Computed values

[DFT (r2SCAN)] Sr3Pd2Zn9 (Immm): volume = 19.7 Å³/atom
[DFT (r2SCAN)] Ag2CuInS4 (I-4): volume = 22.0 Å³/atom
[DFT (r2SCAN)] YRuAsO (P4/nmm): volume = 16.3 Å³/atom
[r²SCAN+U] VP2O6 (C2/c): volume = 11.7 Å³/atom
[r²SCAN+U] Pb8Fe3F24 (P-1): volume = 14.6 Å³/atom; vs lab value: volume 14.61 Å³/atom (diffraction)
[DFT (r2SCAN)] Sr3ZrTi2O9 (C2/m): volume = 12.6 Å³/atom
[r²SCAN+rVV10] C14H10Cl2Fe2O4Si (C2/c): volume = 12.0 Å³/atom
[DFT (r2SCAN)] ordered LaIn0.5Al1.5 (Fmmm): volume = 26.7 Å³/atom
[DFT (r2SCAN)] Sr4Ce3PaN8 (R-3m): volume = 17.2 Å³/atom
[DFT (r2SCAN)] CsAlSi3O8 (P-1): volume = 14.9 Å³/atom
[r²SCAN+rVV10] C4H2BrIN2 (Pnma): volume = 15.7 Å³/atom; vs lab value: volume 16.75 Å³/atom (293 K, diffraction)
[DFT (r2SCAN)] Y4Si3S12 (R3c): volume = 21.1 Å³/atom
[DFT (r2SCAN)] CsK2(O2)3 (P6/mmm): volume = 19.1 Å³/atom
[DFT (r2SCAN)] ScZr12In3 (P4/mmm): volume = 22.6 Å³/atom
[DFT (r2SCAN)] MnCoPt3 (Cmcm): volume = 14.3 Å³/atom
[DFT (r2SCAN)] Ti2TaB4 (Immm): volume = 9.9 Å³/atom
[DFT (r2SCAN)] Mn2FeCo2IrAl2 (P-4m2): volume = 12.4 Å³/atom
[DFT (r2SCAN)] CaY2Mg (P4mm): volume = 32.8 Å³/atom
[DFT (r2SCAN)] Sc6Ag2CO (Fm-3m): volume = 17.7 Å³/atom
[DFT (r2SCAN)] Ag3PbCl2F6 (C2/m): volume = 17.5 Å³/atom
[r²SCAN+rVV10] Sr3Bi2Se6 (R-3m): volume = 29.8 Å³/atom
[DFT (r2SCAN)] Ca2NiRhSb2 (Ibam): volume = 22.4 Å³/atom
[r²SCAN+U] AgMn3O8 (C2/m): volume = 12.5 Å³/atom
[DFT (r2SCAN)] defect wurtzite C2HN3: volume = 5.8 Å³/atom